crystal & symmetry & case & functional & remark & result & observed \\
\hline
YLuTa$_2$O$_8$ & C2 & - & DFT (r2SCAN) & - & softest optical mode frequency at q = 0 (negative if unstable) 107.6 cm-1; average high-frequency dielectric constant 4.346; directionally averaged long-wavelength refractive index 2.085 & - \\
Sc$_2$HfIr$_3$ & P2/m & - & SG4 & - & near-Fermi-level density of states (DOS, window half-width ≈ 0.4 eV) 0.408 states/eV per atom & - \\
La$_4$Se$_3$SAt$_4$ & Cm & - & PET-MAD-S 1.6+D3(BJ) (machine-learned potential) & - & V/N 38 Å^3/atom & - \\
AlNiCu2 & Pmm2 & on the lattice of IrNiCu2 & DFT (r2SCAN) & - & electron-phonon coupling strength λ 0.234; average distance an electron travels between collisions at 300 K 14.41 nm & - \\
TiSiC$_2$ & R3m & at 1.5 GPa & DFT (r2SCAN) & - & length of lattice vector a 3.175 angstrom; length of lattice vector c 15.99 angstrom; crystal density 3.567 g/cm3; nearest-neighbor distance averaged over all atoms 1.925 angstrom; shortest center-to-vertex distance in the Si coordination polyhedron 1.893 angstrom; first-shell Si bond distance (max.) 1.922 angstrom & - \\
BaRh$_2$GeP & I4mm & - & DFT (PBEsol) & - & softest optical mode frequency at q = 0 (negative if unstable) 82.60 cm-1; 300 K lattice-scattering resistivity in the basal plane 29.58 micro-ohm cm; c-axis electron-phonon resistivity at 300 K 50.18 micro-ohm cm; electron-phonon coupling strength λ 0.380; average distance an electron travels between collisions at 300 K 5.969 nm & - \\
Pt$_3$Ru$_3$GeSi$_2$ & P$\bar{6}$2m & - & DFT (r2SCAN) & - & calculated band gap 0.0 eV & - \\
VMoN & Imma & - & GAM & - & near-Fermi-level density of states (DOS, window half-width ≈ 0.2 eV) 0.533 states/eV per atom & - \\
Zn$_4$Hf$_4$BiSb$_3$ & I4mm & - & DFT (r2SCAN) & - & calculated band gap 0.0 eV & - \\
BaAg$_2$Al & R$\bar{3}$m & on the lattice of BaCu2Al & DFT (PBEsol) & - & resistivity ρ at 300 K 16 micro-ohm cm & - \\
CaRhNiSi$_2$ & I$\bar{4}$m2 & - & HISS & - & V/N 16 Å^3/atom & - \\
AlB$_4$N$_5$ & R3m & at 5 GPa & GFN1-xTB (tight binding) & - & calculated band gap 1.1 eV & - \\
TiReSn$_2$S$_8$ & C2/m & on the lattice of ZrReSn2S8 & DFT (PBEsol) & without LO-TO splitting & ω$_{max}$(Γ) 358 cm-1 & - \\
V$_2$In & I4/mmm & -3% biaxial strain in the (001) plane & hybrid DFT (HSE06) & - & softest optical mode frequency at q = 0 (negative if unstable) 167.8 cm-1 & - \\
Hf$_4$ZnGeC$_2$ & P$\bar{6}$m2 & - & DFT (PBEsol) & - & elastic stiffness coefficient c$_{44}$ 75.49 GPa; Poisson's ratio (Voigt–Reuss–Hill average) 0.252; v$_L$ (polycrystal) 4.774 km/s; aggregate shear-wave velocity V$_S$ 2.749 km/s; Debye characteristic temperature from elastic data 362.5 K & - \\
La3CuO6 & P2/m & - & r2SCAN+D3(BJ) & doubtful & average electron effective mass 2.08 mₑ & - \\
kesterite copper zinc germanium sulfide & I-4 & +3% biaxial strain in the (100) plane & PET-OMAD-S+D3(BJ) (machine-learned potential) & - & energy difference ΔE with respect to the unstrained lattice 8.440 meV/atom; average in-plane normal stress (+ tensile, − compressive) 2.574 GPa & - \\
CdI2-type SiS$_2$ & P$\bar{3}$m1 & - & r2SCAN+D3(BJ) & - & V/N 18 Å^3/atom & SiS2 (I-42d): volume = 21.34 Å³/atom (diffraction) \\
In$_2$SbSe & P4/mmm & - & PET-OMAD-S (machine-learned potential) & without LO-TO splitting & ω$_{max}$(Γ) 159 cm-1 & - \\
InTaTe$_4$ & P2/c & - & r2SCAN+D3(BJ)-ATM & - & formation energy per atom -0.2 eV per atom & - \\
Ti$_2$AuB$_2$ & Cmmm & - & DFT (PBEsol) & - & softest optical mode frequency at q = 0 (negative if unstable) 129.4 cm-1; electron-phonon coupling strength λ 0.278; average distance an electron travels between collisions at 300 K 10.69 nm & - \\
LuAgS2 & C2 & - & hybrid DFT (HSE06) & - & calculated band gap 2.3 eV & - \\
Ba$_2$ScZrO$_6$ & Fm$\bar{3}$m & - & HISS & - & calculated band gap 0.0 eV & - \\
Pb$_5$Te$_3$SSe & Cm & - & hybrid DFT (HSE06) & - & mean bond length between the Pb site and its 6 nearest neighbours 3.184 angstrom & - \\